DFT results

| formula | symmetry | theory | remark | E$_{f}$ [eV atom⁻¹] | measured |
|---|---|---|---|---|---|
| LaAgSe2 | P212121 | r2SCAN | - | -1.49 | - |
| orthorhombic Ni$_{4}$InGaZn$_{2}$ | Pmmm | PBEsol | - | -0.25 | - |
| yavapaiite (KFeS$_{2}$O$_{8}$) | - | PBE+U | - | -2.00 | formation enthalpy -2042 kJ/mol (powder, 298 K, high-temperature oxide melt drop solution calorimetry) |
| monoclinic PdNi$_{3}$Ge$_{2}$Si$_{2}$ | Pm | LDA | doubtful: it includes the strain energy of another functional's geometry | -0.48 | - |
| tetragonal BaFe$_{2}$P$_{2}$ | I4/mmm | r2SCAN | doubtful: it includes the strain energy of another functional's geometry | -0.73 | - |
| SnGeTe2 | R3m | PBE | doubtful: it includes the strain energy of another functional's geometry | -0.15 | - |
| stannite copper zinc tin sulphide | - | PET-MAD-S 1.6 (machine-learned potential) | - | -0.60 | Cu2ZnSnS4 (I-4): formation enthalpy -468 kJ/mol (at 298 K, by reaction calorimetry from simple sulphides) |
| orthorhombic MnFe$_{2}$Co$_{4}$Ni$_{5}$ | Pmmm | PBEsol | - | -0.03 | - |
| trigonal In$_{2}$AlAs$_{3}$ | P3m1 | PBEsol+D3(BJ) | doubtful: it includes the strain energy of another functional's geometry | -0.19 | - |
| PtNiGe | Pm | SevenNet-0 (machine-learned potential) | - | -0.37 | - |
| tetragonal TiNiCuLi | P4mm | PW91 | doubtful: it includes the strain energy of another functional's geometry | -0.12 | - |
| tetragonal Sr$_{2}$PbSnO$_{6}$ | I4/m | SevenNet-0 (machine-learned potential) | - | -1.98 | - |